Cs2 Nb1 S6 Ta1 (Fm-3m, #225) | PET-MAD-S 1.6+D3(BJ) (machine-learned potential) | volume 23.4 Å³/atom
scheelite-type YVO<sub>4</sub> (I4<sub>1</sub>/a, tetragonal) | PBE0 | calculated smallest direct gap 5.092 eV; vs measured: YVO4 (I41/amd): band gap = 3.7 eV (host lattice of activated phosphor)
NaReO4 (I41/a), +1.2% biaxial strain in the (001) plane | WC | calculated smallest direct gap 3.561 eV
ordered PbSe<sub>0.5</sub>Te<sub>0.5</sub> (R3m, rhombohedral) | SevenNet-l3i5 (machine-learned potential) | volume 43.0 Å³/atom
NbSn<sub>2</sub>S<sub>6</sub> (P-3m1, trigonal), at 3 GPa | rev-vdW-DF2 | volume 20.2 Å³/atom
TlMnW2O8 (P2/c) | r2SCAN | largest spin moment on one atom 4.440 μB
BiI<sub>3</sub> (P-3, trigonal), +3.6% biaxial strain in the (0001) plane | LDA | mean electron effective mass 0.61 m_e
SrHfO<sub>3</sub> (Imma, orthorhombic), +1% uniaxial strain along [100], other dimensions held | HSE06@PBE | calculated smallest direct gap 5.948 eV; vs measured: SrHfO3 (Pnma): band gap = 6.1 eV (film, spectroscopic ellipsometry)
ZrWTe<sub>8</sub> (P422, tetragonal), +2.4% biaxial strain in the (001) plane | PBEsol (remark: doubtful) | density of states within about 0.2 eV of the Fermi level 0.319 states/eV per atom
Cd<sub>2</sub>HgS<sub>2</sub>Se (Cm, monoclinic) | PBE | volume 27.6 Å³/atom
NaS (P6<sub>3</sub>/mmc, hexagonal), at 6 GPa | LDA | volume 18.0 Å³/atom; vs measured: NaS (R-3m) at ambient pressure: volume = 26.23 Å³/atom (diffraction)
BaO<sub>2</sub> (Pnma, orthorhombic) | SevenNet-0+D3(BJ) (machine-learned potential) | energy relative to the I4/mmm structure 45.06 meV/atom
HfZr<sub>2</sub>Nb<sub>2</sub>N<sub>5</sub> (I4mm, tetragonal), at 20 GPa | BLYP | calculated band gap 0.00 eV
HfZr<sub>2</sub>NbO<sub>8</sub> (P-4m2, tetragonal), -1.5% biaxial strain in the (001) plane | PBE | volume 11.0 Å³/atom
Ga2AlAs3 (Cm) | PBEsol (remark: doubtful: it includes the strain energy of another functional's geometry) | formation energy -0.34 eV/atom
RuIr (P4/mmm, tetragonal), on the lattice of NbIr | r2SCAN | density of states within about 0.2 eV of the Fermi level 1.140 states/eV per atom | mean Fermi velocity 5.829 10⁵ m/s
Pd<sub>3</sub>Co<sub>3</sub>Si<sub>2</sub> (Pmmm, orthorhombic) | BLYP | net magnetic moment 0.41 μB/atom
SbNi<sub>2</sub>AlO<sub>6</sub> (R3, rhombohedral), +2% biaxial strain in the (0001) plane | LDA | net magnetic moment 0.00 μB/atom
GaAlNAs (P3m1, trigonal) | vdW-DF-cx | formation energy -0.35 eV/atom
ZrTiO4 (C2/m), -1.5% biaxial strain in the (001) plane | rigid-ion Morse (force field) | energy relative to the unstrained cell 6.828 meV/atom | mean in-plane stress, positive in tension -5.778 GPa
ordered NaSbTe<sub>0.5</sub>Se<sub>1.5</sub> (Pm, monoclinic), -3% biaxial strain in the (001) plane | PBEsol (remark: doubtful) | static dielectric constant 42.9
ScCu2InO4 (C2/m), -1.5% uniaxial strain along [001] | r2SCAN (remark: doubtful) | hole mass (harmonic mean over directions) 3.147 m_e
NaAu2 (Fd-3m) | PBEsol | Poisson's ratio (Hill average) 0.336 | longitudinal speed of sound in a polycrystal 3.348 km/s | transverse speed of sound in a polycrystal 1.663 km/s | elastic Debye temperature 205.6 K
GaAl<sub>2</sub>N<sub>3</sub> (P3m1, trigonal) | optB88-vdW | calculated band gap 3.14 eV; vs measured: GaAl2N3 (alloy, P63mc): band gap = 4.87 eV (film, optical transmittance and reflectance)
ordered W<sub>0.5</sub>Mo<sub>0.5</sub>Te<sub>2</sub> (P-6m2, hexagonal), at 2 GPa | rev-vdW-DF2 | change in volume -4.502 %
CsKSiF<sub>6</sub> (F-43m, cubic), +1.5% uniaxial strain along [110] | HSE06@PBE | calculated smallest direct gap 9.401 eV
ordered Mg<sub>0.5</sub>Zn<sub>0.5</sub>O (Cm, monoclinic), at 3 GPa | PBE0 | calculated band gap 4.46 eV; vs measured: Mg0.5Zn0.5O (alloy, P63mc): band gap = 4.5 eV (film)
Cd2SSe (P3m1) | PET-MAD-S 1.6 (machine-learned potential) | volume 27.0 Å³/atom
CsAgPb<sub>2</sub>I<sub>6</sub> (P4/mmm, tetragonal) | PBEsol | mean electron effective mass 0.35 m_e
rock-salt MgS (Fm-3m) | HSE06 | calculated smallest direct gap 4.934 eV
ordered Sn<sub>0.25</sub>Ge<sub>0.5</sub>Si<sub>0.25</sub>O<sub>2</sub> (C2, monoclinic) | PBE | formation energy -1.83 eV/atom
PdNi (Pmmn), spins alternating (110) planes | r2SCAN | net magnetic moment 0.00 μB/atom